Simulation summary

HSE06@PBE gives HfSn₃S₈ in P2/m a computed band gap of 0.94 eV. LAK predicts that ScBi₂FeO₆ in R3 (remark: not the ground state) has a computed band gap of 2.21 eV. GGA-PBEsol gives W₃MoGeSi₇ in Cm a density of states within about 0.4 eV of the Fermi level of 0.141 states/eV per atom. DFT-LDA predicts that LaInSb in I4₁md (remark: doubtful: it includes the strain energy of another functional's geometry) has a formation energy of -0.59 eV per atom. r²SCAN gives Sn₅Ge₇ in C2 (-1.5% biaxial strain in the (010) plane) a volume of 24.5 Å³ per atom. GGA-PBE predicts that TaVN2 in P4/mmm has a density of states within about 0.2 eV of the Fermi level of 0.584 states/eV per atom, a mean Fermi velocity of 5.041 10⁵ m/s, a spin polarisation near the Fermi level of 31.22 % and a largest spin moment on one atom of 1.425 μB. GGA-PBE predicts that Ba₂ZrTiO₆ in P4/mmm (remark: doubtful) has an electron effective mass of 0.67 electron masses. Measurements on YAlO3 (perovskite, Pnma) find a formation enthalpy of -1813.4 kJ/mol (298 K). GGA-PBE gives YAlO₃ in R3̄ a formation energy of -3.19 eV per atom. MACE-MPA-0 (machine-learned potential) predicts that BaNi₂PAs in P4mm (+0.8% uniaxial strain along [110]) has a volume of 19.4 Å³ per atom. GGA-PBEsol gives Al₄PAsSb₂ in R3m a density of 3.746 g/cm³, a mean distance to the nearest neighbour of 2.499 Å, a lattice constant a of 4.149 Å, a lattice constant c of 40.80 Å and a mean distance from the Al site to its 4 nearest neighbours of 2.547 Å. r²SCAN gives TiTaNb₂N₄ in P3m1 (-3% biaxial strain in the (0001) plane) a density of states within about 0.2 eV of the Fermi level of 0.222 states/eV per atom, an energy relative to the unstrained cell of 46.55 meV/atom and a mean in-plane stress, positive in tension of -25.35 GPa. AM05 gives eta2-AlCu a density of states within about 0.2 eV of the Fermi level of 0.212 states/eV per atom. In the lab, unstrained ZnCO3 (R-3c) shows a volume of 9.39 Å³/atom (diffraction). r²SCAN predicts that smithsonite (ZnCO₃) (-0.8% biaxial strain in the (0001) plane) has a volume of 9.3 Å³ per atom. PET-MAD-S 1.6 (machine-learned potential) predicts that Ag₃Bi₂SbSe₆ in P3̄m1 (+2.4% shear strain between [1-100] and [0001]) has an energy relative to the unstrained cell of 0.776 meV/atom and a shear stress of 0.435 GPa. MACE-MPA-0+D3(BJ) (machine-learned potential) predicts that Al₇As₄Sb₃ in R3m (-4.5% biaxial strain in the (0001) plane, other dimensions held) has an energy relative to the unstrained cell of 59.39 meV/atom and a mean in-plane stress, positive in tension of -9.213 GPa. GGA-PBE predicts that cubic NaAsF6 in Fm-3m (on the lattice of NaPF6) (remark: doubtful) has a hole mass (harmonic mean over directions) of 4.975 m_e. GGA-PBEsol predicts that MgZnO2 in P-4m2 (remark: without LO-TO splitting) has a highest zone-center phonon of 537 cm⁻¹. DFT-LDA gives WHfSTe₃ in P3m1 (remark: doubtful: it includes the strain energy of another functional's geometry) a formation energy of -0.43 eV per atom. PET-OMAD-S (machine-learned potential) gives CdHgZn₂Se₄ in P3m1 (P3m1 order with 40% unlike pairs) an energy relative to the P3m1 order with 20% unlike pairs of -0.800 meV/atom. GGA-PBEsol predicts that InBAs₂ in R3m has a density of states within about 0.2 eV of the Fermi level of 0.135 states/eV per atom. GGA-PBEsol predicts that Sr2PtSO6 in C2/m has a volume of 14.0 Å³ per atom. GGA-PBE gives Sc₃InN₄ in C2/m (-0.8% biaxial strain in the (100) plane) a lattice constant a of 10.72 Å, a lattice constant b of 3.213 Å, a lattice constant c of 5.547 Å, a density of 5.392 g/cm³, a mean distance to the nearest neighbour of 2.235 Å and a shortest distance from In to its first shell of neighbours of 2.328 Å. GGA-PBEsol predicts that ThIrPb in P6̄2m has a volume of 22.9 Å³ per atom. AM05 gives VMnZn6 in P4/mmm (-0.8% biaxial strain in the (001) plane) (remark: doubtful) a density of states within about 0.2 eV of the Fermi level of 0.415 states/eV per atom, a spin polarisation near the Fermi level of -1.85 % and a largest spin moment on one atom of 2.451 μB.